DFT results

* SC16 gallium monoarsenide (Pa-3): DFT (r2SCAN) lattice constant a 6.961 Å, density 5.696 g/cm³, mean distance to the nearest neighbour 2.413 Å, shortest distance from Ga to its first shell of neighbours 2.413 Å, longest distance from Ga to its first shell of neighbours 2.512 Å; vs measured: GaAs (zincblende, F-43m): density 5.32 g/cm³ (300 K)
* monoclinic Hf2TiTe6 (C2/m), +2% biaxial strain in the (100) plane: r²SCAN+D3(BJ) lattice constant a 17.43 Å, lattice constant b 3.976 Å, lattice constant c 8.441 Å, density 6.982 g/cm³, mean distance to the nearest neighbour 2.827 Å, shortest distance from Ti to its first shell of neighbours 2.791 Å
* tetragonal ordered Mg0.5Zn0.5Se (I-42d): DFT-PBEsol lattice constant a 5.806 Å, lattice constant c 11.51 Å, density 4.240 g/cm³, mean distance to the nearest neighbour 2.479 Å
* PbC2O4 (C2/c): r²SCAN+rVV10 lattice constant a 10.46 Å, lattice constant b 5.320 Å, lattice constant c 7.705 Å, density 5.437 g/cm³, mean distance to the nearest neighbour 1.428 Å, β of the conventional cell 122.8 °
* tetragonal Ca4AsSe2Cl (I4/mmm): hybrid DFT (HSE06) lattice constant a 5.898 Å, lattice constant c 12.07 Å, density 3.389 g/cm³, mean distance to the nearest neighbour 2.910 Å
* tetragonal tungsten tetrachloride oxide (I4): r²SCAN+rVV10 lattice constant a 8.412 Å, lattice constant c 3.889 Å, density 4.122 g/cm³, mean distance to the nearest neighbour 2.112 Å; vs measured: a = 8.463, c = 3.989 Å (tetragonal, X-ray powder diffraction), density 3.95 g/cm³ (tetragonal)
* monoclinic TiMo3Se5Te3 (Cm), +2.25% biaxial strain in the (100) plane: r²SCAN+D3(BJ) lattice constant a 27.39 Å, lattice constant b 3.411 Å, lattice constant c 6.134 Å, density 6.606 g/cm³, mean distance to the nearest neighbour 2.593 Å, shortest distance from Mo to its first shell of neighbours 2.533 Å
* monoclinic Ag2CdSiS2Se2 (C2), +0.8% uniaxial strain along [010]: hybrid DFT (HSE06) lattice constant a 13.08 Å, lattice constant b 5.736 Å, lattice constant c 5.674 Å, density 4.979 g/cm³, mean distance to the nearest neighbour 2.335 Å, shortest distance from Cd to its first shell of neighbours 2.596 Å
* trigonal K2SrPbGe2O7 (P3): DFT (r2SCAN) lattice constant a 5.793 Å, lattice constant c 8.078 Å, density 4.459 g/cm³, mean distance to the nearest neighbour 1.977 Å
* Ag2HgSiSSe3 (Cm): hybrid DFT (HSE06) lattice constant a 8.134 Å, lattice constant b 8.204 Å, lattice constant c 7.233 Å, density 5.907 g/cm³, mean distance to the nearest neighbour 2.357 Å, β of the conventional cell 123.8 °
* orthorhombic fluorotribromomethane (Pnma), at 4.5 GPa: r²SCAN+D3(BJ) lattice constant a 7.631 Å, lattice constant b 9.041 Å, lattice constant c 6.024 Å, density 4.326 g/cm³, mean distance to the nearest neighbour 1.690 Å, shortest distance from F to its first shell of neighbours 1.340 Å; vs measured: CBr3F (Pnma): a = 8.493, b = 9.644, c = 6.227 Å (1.5 K, powder neutron diffraction, on the paper's own axes)
* orthorhombic VRhCoPt (Pmmm): DFT-PBEsol lattice constant a 3.663 Å, lattice constant b 3.695 Å, lattice constant c 3.779 Å, density 13.24 g/cm³, mean distance to the nearest neighbour 2.601 Å
* rhombohedral TaNb2Co8Al (R3m), +0.5% uniaxial strain along [0001]: DFT-PBEsol lattice constant a 4.659 Å, lattice constant c 22.98 Å, density 9.978 g/cm³, mean distance to the nearest neighbour 2.445 Å, shortest distance from Al to its first shell of neighbours 2.713 Å, longest distance from Al to its first shell of neighbours 2.847 Å
* monoclinic C4H9NO4Se (Pc), at 1.5 GPa: r²SCAN+D3(BJ) lattice constant a 6.790 Å, lattice constant b 4.774 Å, lattice constant c 11.86 Å, density 2.081 g/cm³, mean distance to the nearest neighbour 1.152 Å, shortest distance from Se to its first shell of neighbours 1.935 Å
* Sc2IrZn (Fm-3m): DFT-PBEsol lattice constant a 6.473 Å, density 8.511 g/cm³, mean distance to the nearest neighbour 2.803 Å
* rhombohedral ordered Si3.5Ge0.5C3 (R3m), at 1 GPa: r²SCAN+rVV10 lattice constant a 3.048 Å, mean distance to the nearest neighbour 1.916 Å, shortest distance from Ge to its first shell of neighbours 2.485 Å, longest distance from Ge to its first shell of neighbours 2.485 Å
* C6H6INO (P21): HSE06+D3 lattice constant a 4.205 Å, lattice constant b 8.991 Å, lattice constant c 9.301 Å, density 2.220 g/cm³, mean distance to the nearest neighbour 1.192 Å, β of the conventional cell 88.69 °
* monoclinic Fe5CoNi (Cm), -3% biaxial strain in the (100) plane: DFT (r2SCAN) lattice constant a 9.402 Å, lattice constant b 2.756 Å, lattice constant c 6.149 Å, density 8.401 g/cm³, mean distance to the nearest neighbour 2.412 Å, shortest distance from Ni to its first shell of neighbours 2.426 Å
* orthorhombic TiTaRe3 (Fmm2), -2.4% biaxial strain in the (001) plane: DFT (r2SCAN) lattice constant a 3.050 Å, lattice constant b 4.411 Å, lattice constant c 22.36 Å, density 17.38 g/cm³, mean distance to the nearest neighbour 2.673 Å, shortest distance from Ta to its first shell of neighbours 2.682 Å
* orthorhombic Sn5C4O (Immm), -1.5% biaxial strain in the (001) plane: DFT (r2SCAN) lattice constant a 3.371 Å, lattice constant b 4.636 Å, lattice constant c 17.40 Å, density 8.034 g/cm³, mean distance to the nearest neighbour 2.318 Å, shortest distance from C to its first shell of neighbours 2.316 Å
* orthorhombic plumbous oxide, at 1 GPa: HSE06+D3 lattice constant a 5.878 Å, lattice constant b 5.543 Å, lattice constant c 4.690 Å, density 9.700 g/cm³, mean distance to the nearest neighbour 2.218 Å, shortest distance from Pb to its first shell of neighbours 2.218 Å; vs measured: PbO (Pbcm): a = 5.876, b = 5.476, c = 4.743 Å (diffraction, on the paper's own axes); PbO (massicot, β, Pbcm) at ambient pressure: density 9520 kg/m³, or 9.52 g/cm³
* trigonal ordered Mg0.125Cd0.5Zn0.375S (P3m1), -0.8% uniaxial strain along [0001]: DFT (r2SCAN) lattice constant a 4.006 Å, lattice constant c 26.18 Å, density 4.227 g/cm³, mean distance to the nearest neighbour 2.415 Å, shortest distance from Mg to its first shell of neighbours 2.435 Å, longest distance from Mg to its first shell of neighbours 2.437 Å
* monoclinic Ag2CdSiSe3Te (Cm), at 1.5 GPa: hybrid DFT (HSE06) lattice constant a 8.430 Å, lattice constant b 8.258 Å, lattice constant c 7.341 Å, density 5.654 g/cm³, mean distance to the nearest neighbour 2.440 Å, shortest distance from Te to its first shell of neighbours 2.502 Å
* monoclinic TaTiSi3C5 (Cm): DFT (r2SCAN) lattice constant a 10.49 Å, lattice constant b 3.183 Å, lattice constant c 7.995 Å, density 5.324 g/cm³, mean distance to the nearest neighbour 1.919 Å, β of the conventional cell 119.3 °
* rhombohedral La6WO12 (R-3): hybrid DFT (HSE06) lattice constant a 10.28 Å, lattice constant c 9.911 Å, density 6.646 g/cm³, mean distance to the nearest neighbour 2.184 Å
* hexagonal Mg4IrPtAl2 (P-6m2), at 4 GPa: DFT (r2SCAN) lattice constant a 4.283 Å, lattice constant c 8.497 Å, density 6.623 g/cm³, mean distance to the nearest neighbour 2.637 Å, shortest distance from Al to its first shell of neighbours 2.473 Å, longest distance from Al to its first shell of neighbours 2.473 Å
* trigonal NbW3S3Se5 (P3m1), +2% biaxial strain in the (0001) plane: r²SCAN+D3(BJ) lattice constant a 3.357 Å, lattice constant c 25.19 Å, density 7.669 g/cm³, mean distance to the nearest neighbour 2.509 Å, shortest distance from Se to its first shell of neighbours 2.540 Å, longest distance from Se to its first shell of neighbours 2.552 Å
* monoclinic GeClBr (C2/m): r²SCAN+rVV10 lattice constant a 12.13 Å, lattice constant b 3.902 Å, lattice constant c 7.395 Å, density 3.623 g/cm³, mean distance to the nearest neighbour 2.465 Å, β of the conventional cell 100.2 °
* hexagonal Au2Ge3 (P63/mmc): DFT-PBEsol lattice constant a 4.271 Å, lattice constant c 12.46 Å, density 10.32 g/cm³, mean distance to the nearest neighbour 2.646 Å
* rhombohedral V3Cr4 (R-3), at 7.5 GPa: DFT (r2SCAN) lattice constant a 10.68 Å, lattice constant c 4.949 Å, density 7.352 g/cm³, mean distance to the nearest neighbour 2.457 Å, shortest distance from Cr to its first shell of neighbours 2.452 Å, longest distance from Cr to its first shell of neighbours 2.497 Å
* hexagonal Fe6CSi2 (P-62m), no spin: DFT (r2SCAN) lattice constant a 6.262 Å, lattice constant c 2.572 Å, density 7.668 g/cm³, mean distance to the nearest neighbour 2.145 Å
* monoclinic ordered Sn2HgS1.5Te1.5 (Pm), at 1 GPa: hybrid DFT (HSE06) lattice constant a 7.512 Å, lattice constant b 4.344 Å, lattice constant c 10.97 Å, density 6.451 g/cm³, mean distance to the nearest neighbour 2.699 Å, shortest distance from Hg to its first shell of neighbours 2.505 Å